Calculated properties

DD-r2SCANH run on AlNbO4 (F-43m) finished: calculated Eg (direct) = 9.272 eV
r2SCAN+SOC run on HNaSeZn (R-3m), under biaxial strain of -0.75% in the (11-20) plane finished: calculated Eg (direct) = 2.716 eV
sX-LDA run on BiNaO6Sn2 (Imm2) finished: calculated Eg (direct) = 4.194 eV
N12-SX run on CdMgSe3Zn (P63mc) finished: calculated Eg (direct) = 2.168 eV
GGA-PBEsol run on alpha-AgGaO2 (R-3m) finished: calculated Eg (direct) = 1.840 eV [experiment: AgGaO2 (β, Pna21): band gap 2.1 eV]
HSE06 run on GeI2 (P3m1) finished: calculated Eg (direct) = 2.618 eV [experiment: GeI2 (P-3m1): band gap 2.59 eV (optical measurement)]
HSE06 run on LaAgCdSb2 (P3m1), +4.5% shear strain between [11-20] and [1-100] finished: calculated Eg (direct) = 0.878 eV, E_strained − E_unstrained = 6.015 meV atom⁻¹, tangential stress = 1.489 GPa
evGW0@r2SCAN run on PtHgS2 (P3m1) finished: calculated Eg (direct) = 1.810 eV
DD-r2SCANH run on Bi2Se6Sr3 (R-3m) finished: calculated Eg (direct) = 1.486 eV
mTASK run on Br4Cl2Cs2Ti (I4/mmm), in the Rb2TiBr4Cl2 lattice finished: calculated Eg (direct) = 2.501 eV
LDA run on ordered Ga0.6Al0.4N (Imm2) finished: calculated Eg (direct) = 2.519 eV [experiment: Ga0.6Al0.4N (alloy, wurtzite, P63mc): band gap 4.22 eV (film, 295 K, optical transmission)]
DD-RSH-CAM run on C4HfSiTi2 (P3m1), under biaxial strain of +1.6% in the (0001) plane, other dimensions fixed finished: calculated Eg (direct) = 1.534 eV
GGA-PBEsol run on AsBaRb (F-43m) finished: calculated Eg (direct) = 1.154 eV
LDA run on Al3As3InP (Pmm2), under uniaxial strain of -3% in the [010] direction finished: calculated Eg (direct) = 1.013 eV
HSE06 run on Cd4PbSTe4 (R3m), on the lattice of Cd4HgSTe4 finished: calculated Eg (direct) = 1.569 eV
HSE06 run on Pb2S3TeZn2 (Pm), in the Pb2Cd2S3Te lattice finished: calculated Eg (direct) = 2.128 eV
r2SCAN+D3(BJ)+SOC run on As3Ga2In3P2 (C2) finished: calculated Eg (direct) = 0.803 eV
HSE06 run on GeMgRb2Te4 (I-42m), under biaxial strain of +1.6% in the (100) plane finished: calculated Eg (direct) = 1.749 eV
HSE06 run on AlAs2In3Sb2 (Cmm2), under uniaxial strain of -0.5% in the [010] direction finished: calculated Eg (direct) = 0.554 eV, E_strained − E_unstrained = 0.185 meV atom⁻¹, uniaxial tensile stress (negative in compression) = -0.393 GPa
HSE06 run on Al4CN2O (I-42m) finished: calculated Eg (direct) = 3.580 eV
SCAN0 run on InGa3P3Sb (Pm) finished: calculated Eg (direct) = 1.476 eV
HSE06 run on RbCa4P2As (P4/mmm) finished: calculated Eg (direct) = 1.429 eV
r²SCAN run on Ag2KO4Rb (Amm2) finished: calculated Eg (direct) = 1.761 eV
evGW@r2SCAN run on BeCd3Se4 (I-42m) finished: calculated Eg (direct) = 2.292 eV
HSE06 run on In3AlP3As (R3m) finished: calculated Eg (direct) = 1.698 eV
r2SCAN0 run on InN3Sc2 (P-3m1) finished: calculated Eg (direct) = 4.347 eV
DD-r2SCANH run on AlBN2 (P3m1), external pressure of 5 GPa finished: calculated Eg (direct) = 7.481 eV
mTASK run on As3Ga6P2Sb (Pmm2) finished: calculated Eg (direct) = 1.256 eV
GW (G0W0 from r2SCAN) run on Cd2K2OSe2 (C2/m), under biaxial strain of -3% in the (010) plane finished: calculated Eg (direct) = 2.632 eV
PBEsol0 run on Hg2SeTe2Zn (Imm2), external pressure of 4.5 GPa finished: calculated Eg (direct) = 1.088 eV
HSE06 run on CGeSi (Imm2), under uniaxial strain of +1.5% in the [100] direction finished: calculated Eg (direct) = 0.464 eV, E_strained − E_unstrained = 2.728 meV atom⁻¹, uniaxial tensile stress (negative in compression) = 4.101 GPa
LDA (VWN) run on γ-InSe finished: calculated Eg (direct) = 0.253 eV [experiment: smallest direct gap 1.35 eV (rhombohedral)]